[r2SCAN meta-GGA] Ca4Ni3(CN)2C (C2/m), (100) surface, ending in Ca over N: mean of the two principal surface stresses (tension positive) = -0.3 N/m
[r²SCAN with HSE06 band edges] AgAuO2 (No. 14), Au_i (remark: further charges may be stable): (+1/0) charge transition level above the VBM = 1.73 eV, (+1/0) charge transition level below the CBM = 0.08 eV
[r²SCAN with HSE06 band edges] Cu2HfTe2Se (No. 12), V_Hf, defect formation energy minimized over growth conditions (remark: further charges may be stable): ΔHf (EF = E_VBM + Eg/2) = 1.75 eV
[HSE06 hybrid DFT] Sr2DyNbO6 (P21/c), Sr on Dy's site (remark: 4f levels left out): (+1/-1) charge transition level above the VBM = 0.89 eV, (+1/-1) charge transition level below the CBM = 3.98 eV
[HSE06 hybrid DFT] molybdenum ditelluride (No. 64), (0 0 1)-oriented surface, Te termination above Mo, pattern: 2 of 2 that end so, from the bulk band edges: electron affinity χ = 3.82 eV [experimental value: MoTe2 (P63/mmc): electron affinity = 4.14 eV (film, 5.6 nm, UPS valence edge combined with the Tauc gap)]
[r2SCAN meta-GGA] MgCdGe2P4 (No. 82), (1 1 0)-oriented surface, P termination above MgGe, from the bulk band edges: ionization potential = 5.40 eV
[r2SCAN meta-GGA] PrMn2Si2 (I4/mmm), (001) surface, ending in half a plane of Pr over Si (remark: 4f moments left out): Mn magnetic moment (topmost sites, within atomic spheres) = 3.55 μB
[r²SCAN+rVV10] C7H4BClF3KO (P21/c): out-of-plane distance between a layer's outermost nuclei = 16.44 Å, repeat distance per layer in the bulk = 17.89 Å, d_min (interlayer, atom to atom) = 2.59 Å
[HSE06 hybrid DFT] YOF (R-3m), Cr migration by the interstitial mechanism, rhombohedral, charge +3, unpaired electrons: 3 (remark: r2SCAN's barrier changed by +0.56 eV from the smaller supercell to the larger, so it may not be converged in the cell's size; In r2SCAN the search met a form with two or more host atoms on other elements' sites, 2.6 eV under the path's top): E_mig within the (0 0 1) plane = 3.20 eV
[HSE06 hybrid DFT] Bi2(SeO3)2(SeO4) (No. 15), H_i: (+1/-1) charge transition level above the VBM = 2.55 eV, (+1/-1) charge transition level below the CBM = 2.44 eV
[r2SCAN meta-GGA] Ti3Ni4Zn (No. 166), (0001)-oriented surface, a half layer of Zn termination above Ni: mean of the two principal surface stresses (tension positive) = 0.8 N/m
[r²SCAN+U] Cs2NaCrF6 (R-3m), (01-12) surface, ending in Cs over F: surface energy σ = 0.31 J/m²